HSE06 gives the potassium yttrium telluride KYTe2 (R-3m, rhombohedral) a theoretical least direct gap of 3.03 eV, a density of 4.46 g/cm³ and an energy above competing phases of -142 meV/atom.
HSE06 gives BaBiClO2 (Cmcm, orthorhombic) a theoretical least direct gap of 4.39 eV and a theoretical band gap with spin-orbit coupling of 4.08 eV. Experiment gives it a band gap of 3.71 eV (powder, UV-vis diffuse reflectance).
HSE06 predicts that BCs3P2 (C2/c, monoclinic) has a theoretical least direct gap of 2.55 eV.
HSE06 gives BaTe2O6 (P312) a theoretical least direct gap of 3.74 eV.
HSE06 predicts that mercury tungstate (HgWO4) (P2/c, monoclinic) has a theoretical least direct gap of 3.69 eV.
HSE06 gives the calcium silver vanadium oxide CaAgVO4 (Cmcm, orthorhombic) a theoretical least direct gap of 3.88 eV.
r2SCAN predicts that GeHKSi (P3m1, trigonal) has a theoretical least direct gap of 1.41 eV.
HSE06 gives AgBi3O4I2 (Amm2) a theoretical least direct gap of 2.73 eV and a density of 8.19 g/cm³.
r2SCAN+rVV10 gives BiSeCl (Pnma) a theoretical least direct gap of 1.69 eV.
HSE06 predicts that AsBMgO4 (Pnma, orthorhombic) has a theoretical least direct gap of 5.35 eV, a density of 3.30 g/cm³ and an energy above competing phases of 79 meV/atom.
HSE06 gives HI2La (R3m, rhombohedral) a theoretical least direct gap of 4.01 eV and a theoretical band gap with spin-orbit coupling of 3.85 eV.
HSE06 gives As2Te2W (P3m1, trigonal) a theoretical least direct gap of 1.38 eV.
HSE06 gives rhombohedral BaBiO3 (R-3) a theoretical least direct gap of 1.82 eV.
r2SCAN+rVV10 gives chromium silicon telluride (CrSiTe3) (P-31m, trigonal) a theoretical least direct gap of 1.07 eV. Measurements on CrSiTe3 (R-3) find a smallest direct gap of 1.2 eV.
HSE06 gives Ba2Sr2As2O (I4/mmm) a theoretical least direct gap of 1.21 eV.
HSE06 gives F2KOSc (P4/mmm, tetragonal) a theoretical least direct gap of 5.62 eV.